First-principles data

rock-salt scandium monophosphide in Fm-3m, at 8 GPa by PBE -> volume 17.5 Å³/atom; vs experiment: ScP (Fm-3m) at ambient pressure: volume = 18.74 Å³/atom (diffraction)
LiAg2Ge in Fm-3m by LDA -> volume 15.1 Å³/atom; vs experiment: volume = 15.82 Å³/atom (diffraction)
TiRuAl2 in F-43m by PBEsol -> volume 14.2 Å³/atom
rock-salt caesium fluoride by PBE -> volume 28.5 Å³/atom; vs experiment: volume = 27.11 Å³/atom (diffraction)
gamma-CuTi-type TiAg, +3% biaxial strain in the (001) plane by EAM (force field) -> volume 17.9 Å³/atom; vs experiment: unstrained TiAg (P4/mmm): volume = 17.17 Å³/atom (diffraction)
half-Heusler VCoSn by LDA -> volume 15.3 Å³/atom
L11 PtCu in R-3m by PBE -> volume 14.0 Å³/atom
Mg2Si in Fm-3m, -1.2% uniaxial strain along [111] by rSCAN -> volume 20.9 Å³/atom; vs experiment: unstrained Mg2Si (Fm-3m): volume = 21.34 Å³/atom (diffraction)
zinc-blende gallium monophosphide, +2.4% biaxial strain in the (001) plane by PET-OMAD-S (machine-learned potential) -> volume 20.6 Å³/atom; vs experiment: unstrained GaP (F-43m): volume = 20.24 Å³/atom (diffraction)
Nb2TiC3 in P-3m1 by r2SCAN -> volume 10.9 Å³/atom
ordered Sc0.5In0.5N in R3m, +1.6% biaxial strain in the (0001) plane by MACE-MPA-0+D3(BJ) (machine-learned potential) -> volume 15.3 Å³/atom
Ta3WC2 in P3m1 by RPBE -> volume 13.8 Å³/atom